paramontroseite vanadium(IV) oxide in Pnma, substitutional zirconium on the vanadium site (Zr_{V}), sublattice concentration 1/8 by DFT-r2SCAN => unit cell dimension a 9.421 angstrom, lattice parameter b 2.938 angstrom, lattice parameter c 4.862 angstrom, avg. dopant–NN distance (6 neighbors) 2.076 angstrom, relative change in volume per atom 6.304 %
orthorhombic NbMo2ReTe8 in Pmm2, substitutional selenium on the tellurium site (Se_{Te}) (site 4 of 4), sublattice concentration 1/32 by r²SCAN+rVV10 => unit cell dimension a 3.554 angstrom, lattice parameter b 14.18 angstrom, lattice parameter c 6.132 angstrom, avg. dopant–NN distance (3 neighbors) 2.546 angstrom, relative change in volume per atom -0.531 %
hexagonal Ta6FeAl2 in P-62m by DFT-r2SCAN => unit cell dimension a 7.329 angstrom, lattice parameter c 3.223 angstrom, D_calc 13.24 g cm⁻³, average nearest-neighbour interatomic distance 2.620 angstrom, average distance from Al to its 9 nearest neighbors 2.763 angstrom
trigonal Ba2SrSb2 in P-3m1, substitutional tin on the antimony site (Sn_{Sb}), sublattice concentration 1/12 by DFT-r2SCAN => unit cell dimension a 5.824 angstrom, lattice parameter c 7.341 angstrom, avg. dopant–NN distance (8 neighbors) 3.586 angstrom, relative change in volume per atom 0.103 %
monoclinic Sn4S3Se3Te2 in Pm, substitutional phosphorus on the sulfur site (P_{S}) (site 3 of 3), sublattice concentration 1/6 by r²SCAN+D3(BJ) => unit cell dimension a 6.581 angstrom, lattice parameter b 3.805 angstrom, lattice parameter c 12.71 angstrom, avg. dopant–NN distance (3 neighbors) 2.571 angstrom, relative change in volume per atom -0.032 %
trigonal Ba3HfFe2O9 in P-3m1 by DFT-r2SCAN => unit cell dimension a 5.672 angstrom, lattice parameter c 6.951 angstrom
monoclinic Ta2W2Se7Te in Pm, substitutional niobium on the tantalum site (Nb_{Ta}) (next to 6 Se), with 12.5% niobium by r²SCAN+D3(BJ) => unit cell dimension a 5.906 angstrom, lattice parameter b 3.408 angstrom, lattice parameter c 13.06 angstrom, avg. dopant–NN distance (6 neighbors) 2.587 angstrom, relative change in volume per atom -0.013 %
α-TeVO4 in P21/c by DFT-HSE06 => unit cell dimension a 5.133 angstrom, lattice parameter b 4.952 angstrom, lattice parameter c 12.62 angstrom [lab value: a = 4.34, b = 13.494, c = 5.445 Å (monoclinic beta, 10 K, synchrotron powder XRD, on the paper's own axes)]